Calculated properties

Q: What does DFT (r2SCAN) give for CaH2GeO4 in I-42d, #122 (at 6 GPa) (remark: doubtful: two programs disagree under PBEsol)?
A: The shortest Ge–neighbor distance in the first coordination shell is 1.750 Å and the distance from Ge to its farthest first-shell neighbor is 1.750 Å.

Task: estimate the TPSS result for CaPbTe2 (calcium lead telluride) in P4/mmm, #123 ((001) plane strained biaxially by +2.4%, remaining dimensions unchanged).
Answer: harmonic average of the effective mass of holes over crystal directions 0.188 m₀, E_strained − E_unstrained 11.24 meV atom⁻¹ and mean in-plane stress σ_∥ (positive = tensile) 2.217 GPa

Q: What does DFT (PBEsol) give for TaNbP2 in Imm2 (-0.5% uniaxial strain along [010])?
A: The distance from P to its farthest first-shell neighbor is 2.520 Å and the mean strain normal to the load axis is 0.161 %.

Q: What does DFT (PBEsol) give for Co2Ni3Si10 (cobalt nickel silicide) in I4/mmm, #139?
A: The formation enthalpy is -0.54 eV per atom.

Task: estimate the LAK result for ordered Ta0.5Nb0.5C in R-3m, #166.
Answer: density of states within about 0.2 eV of the Fermi energy 0.339 states/eV per atom

Task: estimate the WC result for In2GaN2Sb in P3m1, #156.
Answer: formation enthalpy -0.09 eV per atom

Task: estimate the DFT (PBE) result for ScInSe3 (scandium indium selenide) in Cm, #8.
Answer: electron effective mass m* 0.16 m₀

Task: estimate the PET-OMAD-S+D3(BJ) (machine-learned potential) result for ordered Sr0.5Ba0.5HfO3 in P4/mmm, #123.
Answer: cell volume per atom 13.8 Å3/atom

Q: What does DFT (PBE) give for TiTa2NbC4 (titanium tantalum niobium carbide) in Cmmm, #65 ((001) in-plane biaxial strain of -1.6%)?
A: The density of states within about 0.2 eV of the Fermi energy is 0.319 states/eV per atom, the E_strained − E_unstrained is 11.79 meV atom⁻¹ and the mean in-plane stress σ_∥ (positive = tensile) is -10.91 GPa.

Q: What does GW (G₀W₀@LDA) give for NaCl-type barium monosulfide (at 3 GPa)?
A: The theoretical E_g is 3.50 eV.
Experimentally, BaS (Fm-3m) at ambient pressure has a band gap of 3.81 eV (an indirect gap, at an unstated temperature).

Q: What does DFT (PBEsol) give for ordered Mg0.5Zn0.5Se in R-3m, #166 (remark: doubtful: the cell is unstable against strain in DFT)?
A: The incompressibility is 68 GPa.

Task: estimate the PW91 result for InAlO3 (indium aluminum oxide) in R3c, #161 ((0001) in-plane biaxial strain of +2%).
Answer: harmonic average of the effective mass of holes over crystal directions 2.059 m₀